Q: What does DFT (PBEsol) give for orthorhombic Sr3Fe2O5 (space group Immm) (P = 2 GPa)?
A: The density of states within about 0.2 eV of the Fermi level is 0.476 states/eV per atom, the spin polarisation near the Fermi level is -69.26 % and the largest spin moment on one atom is 2.162 μB.
Experiment gives Sr3Fe2O5 (Immm) at ambient pressure an ordered moment of 2.76 μB (for Fe, 1.4 K, neutron powder diffraction).

Task: estimate the vdW-DF3-opt1 result for rhombohedral MgSc2O (space group R-3m).
Answer: density of states within about 0.2 eV of the Fermi level 0.614 states/eV per atom and mean Fermi velocity 2.586 10⁵ m/s

Task: estimate the DFT (PBEsol) result for tetragonal ZrTiPt2Cu2In2 (space group P-4m2).
Answer: density of states within about 0.2 eV of the Fermi level 0.420 states/eV per atom

Q: What does HSE06 hybrid DFT give for NbW5V2 (space group I4/mmm)?
A: The density of states within about 0.2 eV of the Fermi level is 0.491 states/eV per atom.

Q: What does DFT-LDA give for orthorhombic Ti3Pt2PdIn2Al (space group Amm2) (remark: doubtful: the average over energy may be far from the value at the Fermi level itself, and can even change the other way)?
A: The density of states within about 0.2 eV of the Fermi level is 0.702 states/eV per atom.

Q: What does HSE06 hybrid DFT give for Mg4RhCu (space group I422) (+4.5% shear strain between [110] and [001])?
A: The density of states within about 0.2 eV of the Fermi level is 0.185 states/eV per atom, the energy relative to the unstrained cell is 4.133 meV/atom and the shear stress is 1.649 GPa.

Task: estimate the HISS+SOC result for orthorhombic IrPtGeSi (space group Pmn2_1).
Answer: density of states within about 0.2 eV of the Fermi level 0.100 states/eV per atom

Task: estimate the r2SCAN meta-GGA result for WAl3 (space group Pm-3m).
Answer: density of states within about 0.2 eV of the Fermi level 0.716 states/eV per atom and mean Fermi velocity 4.305 10⁵ m/s

Q: What does r²SCAN+D3(BJ) give for tetragonal Ba2ZrTaO6 (space group P4/mmm)?
A: The density of states within about 0.2 eV of the Fermi level is 0.219 states/eV per atom.

Task: estimate the HSEsol result for trigonal Hf2ZrTiN4 (space group P3m1).
Answer: density of states within about 0.2 eV of the Fermi level 0.257 states/eV per atom

Task: estimate the SCAN+rVV10 result for trigonal VMoAs2 (space group P-3m1).
Answer: density of states within about 0.2 eV of the Fermi level 0.514 states/eV per atom and mean Fermi velocity 3.627 10⁵ m/s

Task: estimate the vdW-DF-cx result for monoclinic SrCuIn (space group C2/m) (lattice fixed to that of SrAgIn).
Answer: density of states within about 0.2 eV of the Fermi level 0.567 states/eV per atom

Task: estimate the r2SCAN meta-GGA result for tetragonal TiV2Mn3 (space group P4/mmm) (remark: doubtful).
Answer: density of states within about 0.2 eV of the Fermi level 0.605 states/eV per atom, spin polarisation near the Fermi level -20.25 % and largest spin moment on one atom 2.773 μB

Q: What does SCAN give for cubic MgRuCoSi (space group F-43m) (lattice fixed to that of MgRuRhSi)?
A: The density of states within about 0.2 eV of the Fermi level is 0.353 states/eV per atom, the mean Fermi velocity is 6.465 10⁵ m/s and the largest spin moment on one atom is 0.255 μB.

Task: estimate the optPBE-vdW result for tetragonal Mn2AlGe (space group I4mm) (+2% [110] uniaxial strain) (remark: doubtful: the average over energy may be far from the value at the Fermi level itself, and can even change the other way).
Answer: density of states within about 0.2 eV of the Fermi level 0.715 states/eV per atom

Q: What does DFT (PBEsol) give for rhombohedral Hf2Ti3Pt (space group R-3m)?
A: The density of states within about 0.2 eV of the Fermi level is 1.263 states/eV per atom, the shear modulus (Hill average) is 55.71 GPa, the Young's modulus (Hill average) is 148.1 GPa, the elastic constant C11 is 203.2 GPa, the elastic constant C12 is 90.48 GPa and the elastic constant C13 is 120.1 GPa.